Calculated properties

## MnBi2Te4 (space group R-3m)
rev-vdW-DF2 results
calculated VBM–CBM gap: 0.4 eV
measured: band gap 0.17 eV (single crystal, 30 K, infrared interband onset)

## GaAlN2 (space group R3m)
HSE06@PBE results
calculated VBM–CBM gap: 3.8 eV

## InGaAsSb (space group Pmm2), uniaxial strain ε = -0.75% along [010]
SCAN results
calculated VBM–CBM gap: 0.0 eV

## Cd3ZnTe2Se2 (space group Cmm2), -0.75% uniaxial strain along [010]
B3LYP results
calculated VBM–CBM gap: 1.9 eV

## LiHS (space group Pmc21), -1% uniaxial strain along [010]
HSE06@PBE results
calculated VBM–CBM gap: 4.6 eV

## Li2SnN2 (space group P-3m1), uniaxial strain ε = +1% along [0001]
PBE+D3 results
calculated VBM–CBM gap: 1.7 eV

## 2H-tungsten ditelluride
r2SCAN meta-GGA results
calculated VBM–CBM gap: 0.9 eV
measured: WTe2 (1T', 6-layer polytype): band gap 0.06 eV (quantum spin Hall monolayer on bilayer graphene/6H-SiC, scanning tunneling spectroscopy)

## WMoO6 (space group P21/m), uniaxial strain ε = -1% along [001]
GGA-PBE results
calculated VBM–CBM gap: 1.1 eV

## TiWAl6 (space group C2/m), uniaxial strain ε = -1.5% along [010]
WC results
calculated VBM–CBM gap: 0.0 eV

## TiO2 (space group P3221), -0.8% uniaxial strain along [1-100]
HSE06 hybrid DFT results
calculated VBM–CBM gap: 5.0 eV
measured: unstrained TiO2 (anatase, I41/amd): band gap 3.25 eV

## Li16Sb2N8O (space group R-3), at 3 GPa
PBE0@PBE results
calculated VBM–CBM gap: 4.4 eV

## VMoSe2 (space group P-3m1)
GGA-PBEsol results
remark: doubtful
calculated VBM–CBM gap: 0.0 eV

## Ru3Pb2Se2 (space group R-3m)
r²SCAN+rVV10 results
calculated VBM–CBM gap: 0.0 eV

## Zr4S7Se (space group Pm)
GGA-PBE results
calculated VBM–CBM gap: 0.7 eV

## L10 NiCo
WC+SOC results
calculated VBM–CBM gap: 0.0 eV

## NbSF2 (space group P4/mmm)
PW91 results
calculated VBM–CBM gap: 0.0 eV